First-principles data

Ge5Si (Imm2), ε_biax = +0.75% in the (001) plane by PET-OMAD-S (machine-learned potential) (remark: without LO-TO splitting) => highest optical phonon frequency at Γ 374 cm⁻¹
TaMoC2 (P4/mmm) by DFT (PBE) (remark: without LO-TO splitting) => highest optical phonon frequency at Γ 590 cm⁻¹
TaRb2Cl6 (Fm-3m) by PET-OMat-S (machine-learned potential) (remark: without LO-TO splitting) => highest optical phonon frequency at Γ 326 cm⁻¹
Heusler AlRu2Ta, under 15 GPa pressure by DFT (PBE) (remark: without LO-TO splitting) => highest optical phonon frequency at Γ 326 cm⁻¹
Si (C2/m), -0.8% biaxial strain in the (001) plane by modified Tersoff (force field) (remark: without LO-TO splitting) => highest optical phonon frequency at Γ 611 cm⁻¹ [lab value: unstrained Si (diamond cubic, Fd-3m): highest zone-centre phonon 520 cm⁻¹ (single crystal, micro-Raman)]
M'-type yttrium tantalate by CHGNet 0.3.0 (machine-learned potential) (remark: without LO-TO splitting) => highest optical phonon frequency at Γ 797 cm⁻¹ [lab value: highest zone-centre phonon 818 cm⁻¹ (M' (modified monoclinic), powder, Raman-active modes only, Raman spectroscopy)]
white tin (tin), ε_biax = +2% in the (001) plane by DFT (PBEsol) (remark: without LO-TO splitting) => highest optical phonon frequency at Γ 118 cm⁻¹ [lab value: unstrained Sn (β-Sn, I41/amd): highest zone-centre phonon 132.5 cm⁻¹ (Γ5 mode, neutron scattering)]
Li2CdSn (Fm-3m) by DFT (PBEsol) (remark: without LO-TO splitting) => highest optical phonon frequency at Γ 311 cm⁻¹
Cd4Sb2Se (P-6m2) by PET-OMAD-S (machine-learned potential) (remark: without LO-TO splitting) => highest optical phonon frequency at Γ 213 cm⁻¹
cubic boron arsenide by DFT (PBEsol) (remark: without LO-TO splitting) => highest optical phonon frequency at Γ 693 cm⁻¹ [lab value: highest zone-centre phonon 698 cm⁻¹ (zinc blende, single crystal, 294 K, Raman spectroscopy)]
ThSi (thorium monosilicide) (P6_3/mmc), under uniaxial strain of +1.5% in the [0001] direction by r2SCAN meta-GGA (remark: without LO-TO splitting) => highest optical phonon frequency at Γ 257 cm⁻¹
NaRbO (P4/nmm) by DFT (PBEsol) (remark: without LO-TO splitting) => highest optical phonon frequency at Γ 433 cm⁻¹
WC-type MoN (P-6m2), -2% uniaxial strain along [1-100] by PET-MAD-S 1.6 (machine-learned potential) (remark: without LO-TO splitting) => highest optical phonon frequency at Γ 410 cm⁻¹
Pb2SSe (R-3m), +0.5% biaxial strain in the (0001) plane by PET-MAD-S 1.6 (machine-learned potential) (remark: without LO-TO splitting) => highest optical phonon frequency at Γ 188 cm⁻¹
SnHfS2Se2 (P2/m), (100) biaxial strain, ε_∥ = +3%, ε_⊥ = 0 by PBE+D3(BJ) (remark: without LO-TO splitting) => highest optical phonon frequency at Γ 281 cm⁻¹
tetragonal lead titanate, ε_biax = +0.75% in the (100) plane by WC (remark: without LO-TO splitting) => highest optical phonon frequency at Γ 603 cm⁻¹ [lab value: unstrained PbTiO3 (tetragonal perovskite, P4mm): highest zone-centre phonon 626.8 cm⁻¹ (ceramic, 300 K, unpolarised Raman)]
Nb2AsP (Imm2), +2% biaxial strain in the (001) plane, other dimensions held by PET-OMAD-S (machine-learned potential) (remark: without LO-TO splitting) => highest optical phonon frequency at Γ 343 cm⁻¹
4H-germanium, (0001) biaxial strain, ε_∥ = -4.5%, ε_⊥ = 0 by DFT (PBE) (remark: without LO-TO splitting) => highest optical phonon frequency at Γ 313 cm⁻¹ [lab value: unstrained Ge (diamond type, Fd-3m): highest zone-centre phonon 301 cm⁻¹ (Raman scattering)]
Al2NbTi (Fm-3m) by MACE-MPA-0 (machine-learned potential) (remark: without LO-TO splitting) => highest optical phonon frequency at Γ 264 cm⁻¹
MoSeTe (R3m) by PET-OMat-S+D3(BJ) (machine-learned potential) (remark: without LO-TO splitting) => highest optical phonon frequency at Γ 322 cm⁻¹
MgSiO3 (magnesium metasilicate) (R3c) by rigid-ion Morse (force field) (remark: without LO-TO splitting) => highest optical phonon frequency at Γ 950 cm⁻¹ [lab value: MgSiO3 (R-3): highest zone-centre phonon 802 cm⁻¹ (powder, 293 K, Raman spectroscopy)]
Ni3Pt2Ru3 (P4mm) by PET-OMat-S (machine-learned potential) (remark: without LO-TO splitting) => highest optical phonon frequency at Γ 232 cm⁻¹
GaAlNP (Pmc21) by SevenNet-l3i5 (machine-learned potential) (remark: without LO-TO splitting) => highest optical phonon frequency at Γ 566 cm⁻¹
Hf3PbSe8 (Cmmm) by PET-OMat-S (machine-learned potential) (remark: without LO-TO splitting) => highest optical phonon frequency at Γ 227 cm⁻¹
hexagonal tungsten disilicide, ε_biax = -3.6% in the (0001) plane by PET-OMat-S (machine-learned potential) (remark: without LO-TO splitting) => highest optical phonon frequency at Γ 449 cm⁻¹ [lab value: WSi2 (I4/mmm): highest zone-centre phonon 450 cm⁻¹ (film, Raman scattering)]
TiO2 (titanium dioxide) (P4_2/nmc) by SevenNet-l3i5 (machine-learned potential) (remark: without LO-TO splitting) => highest optical phonon frequency at Γ 620 cm⁻¹ [lab value: TiO2 (rutile, P42/mnm): highest zone-centre phonon 826 cm⁻¹ (Raman-active B2g mode)]
Ti2SnBa3O9 (Cmm2) by SevenNet-0+D3(BJ) (machine-learned potential) (remark: without LO-TO splitting) => highest optical phonon frequency at Γ 712 cm⁻¹
B20 ruthenium monosilicide, ε_biax = -1.5% in the (001) plane by CHGNet 0.3.0 (machine-learned potential) (remark: without LO-TO splitting) => highest optical phonon frequency at Γ 226 cm⁻¹
SnS2 (tin disulfide), two-dimensional crystal, uniaxially strained by +1% along a shortest lattice vector by DFT (PBE) (remark: without LO-TO splitting) => highest optical phonon frequency at Γ 341 cm⁻¹
CdSnGe2N4 (Cm) by MACE-MPA-0+D3(BJ) (machine-learned potential) (remark: without LO-TO splitting) => highest optical phonon frequency at Γ 767 cm⁻¹
vacancy-ordered double perovskite cesium tellurium chloride (Fm-3m) by r2SCAN meta-GGA (remark: without LO-TO splitting) => highest optical phonon frequency at Γ 280 cm⁻¹ [lab value: highest zone-centre phonon 289 cm⁻¹ (single crystal, Raman)]
HgZnH3F (Amm2) by PBE+D3(BJ) (remark: without LO-TO splitting) => highest optical phonon frequency at Γ 1872 cm⁻¹